Calculated properties

tetragonal ordered SnSe0.75Te0.25 (space group P4mm) was studied in rev-vdW-DF2, where its V/N equals 28.8 Å³/atom.
rhombohedral SnRuAs2 (space group R3m) (P = 1 GPa) was studied in PBEsol, where its V/N equals 23.3 Å³/atom.
hexagonal Hf3Si3N8 (space group P-6) was studied in vdW-DF2, where its V/N equals 14.3 Å³/atom.
When Co2B (I4/mcm) is measured, the volume is 8.85 Å³/atom (diffraction). Within LDA, tetragonal Co2B (dicobalt boride) (space group I4/mcm) is found to have a V/N of 8.2 Å³/atom.
tetragonal La2Ag4TlCd (space group P4/mmm) was studied in PBE, where its V/N equals 24.2 Å³/atom.
trigonal ordered W0.5Mo0.5N (space group P3m1) (-2.4% (0001) biaxial strain) was studied in PBE, where its V/N equals 9.8 Å³/atom.
Within PET-OMat-S (machine-learned potential), orthorhombic CsBaI3 (space group Pnma) is found to have a V/N of 52.7 Å³/atom.
delafossite YCuO2 (space group R-3m) was studied in PBE, where its V/N equals 15.8 Å³/atom.
In experiments on Na3OCl (Pm-3m), the volume is 18.18 Å³/atom (diffraction). cubic antiperovskite Na3OCl was studied in PBEsol, where its V/N equals 18.1 Å³/atom.
Within PBE, monoclinic ordered Hf0.5Ti0.5O2 (space group C2/m) (uniaxial strain ε = -1.5% along [010]) is found to have a V/N of 12.9 Å³/atom.
WMoAl10 (space group P312) (-1% biaxial strain in the (10-10) plane) was studied in PBE, where its V/N equals 15.2 Å³/atom.
In the lab, WO3 (P21/c) shows a volume of 13.24 Å³/atom (diffraction). ReO3-type tungsten(VI) oxide was studied in AM05, where its V/N equals 13.9 Å³/atom.
Zn2SSe (space group P3m1) was studied in LDA, where its V/N equals 20.2 Å³/atom.
Within PET-OMat-S (machine-learned potential), orthorhombic BaCoOSe (space group Cmcm) (+1.2% (001) biaxial strain) is found to have a V/N of 22.2 Å³/atom.
Within rev-vdW-DF2, orthorhombic AlB3N4 (space group Pmm2) (P = 4.5 GPa) is found to have a V/N of 8.8 Å³/atom.
Within PBEsol, orthorhombic CuAl5 (space group Pmmn) (P = 1.5 GPa) is found to have a V/N of 15.1 Å³/atom.
When RuO2 (P42/mnm) is measured, the volume is 10.45 Å³/atom (diffraction). tetragonal RuO2 (ruthenium(IV) oxide) (space group P42/mnm) was studied in PBEsol, where its V/N equals 10.3 Å³/atom.
cubic KLaNbRuO6 (space group F-43m) (uniaxial strain ε = -3% along [111]) was studied in PBEsol, where its V/N equals 12.2 Å³/atom.
PtAu (space group P-6m2) (+0.75% biaxial strain in the (0001) plane) was studied in revPBE, where its V/N equals 17.3 Å³/atom.
Within PBEsol, orthorhombic ordered PbTi0.5Hf0.5O3 (space group Amm2) (P = 3 GPa) is found to have a V/N of 12.9 Å³/atom.
rhombohedral Cs2CdSeSO6 (space group R-3m) (R-3m-ordered, unlike-pair fraction 0%) was studied in PBEsol, where its V/N equals 17.9 Å³/atom.
Within PBEsol, cubic rubidium lead tribromide (P = 2 GPa) is found to have a V/N of 37.4 Å³/atom.
Hf6O (space group P-31c) (-1% biaxial strain in the (0001) plane) was studied in PBEsol, where its V/N equals 18.6 Å³/atom.
Within r2SCAN+rVV10, tetragonal Sn4ZnS5 (space group I4/mmm) (P = 3 GPa) is found to have a V/N of 22.4 Å³/atom.
Measurements on NbN (Fm-3m) find a volume of 10.47 Å³/atom (diffraction). cubic niobium mononitride was studied in PBE, where its V/N equals 10.8 Å³/atom.
SnGeSi (space group P3m1) (-2% uniaxial strain along [11-20]) was studied in PBE+D3(BJ), where its V/N equals 25.7 Å³/atom.
Within r2SCAN, Nb2CN (space group I4/mmm) is found to have a V/N of 11.0 Å³/atom.
Experimentally, unstrained Ga (Cmcm) has a volume of 18.63 Å³/atom (220 K, diffraction). gallium-II (space group I-43d) (uniaxial strain ε = +3% along [110]) was studied in PET-OMat-S (machine-learned potential), where its V/N equals 19.0 Å³/atom.
Experiment gives NaZnSb (P4/nmm) a volume of 24.61 Å³/atom (diffraction). Within MACE-MPA-0 (machine-learned potential), tetragonal NaZnSb (sodium zinc antimonide) (space group P4/nmm) is found to have a V/N of 25.3 Å³/atom.
MgZnGeSiO6 (space group R3) was studied in PBE, where its V/N equals 9.7 Å³/atom.
Within AM05, tetragonal ordered PbZr0.5Ti0.5O3 (space group P4mm) is found to have a V/N of 13.5 Å³/atom.
Within GFN1-xTB (tight binding), trigonal ordered Ge0.625Si0.375 (space group P3m1) (+1.5% (0001) biaxial strain) is found to have a V/N of 23.9 Å³/atom.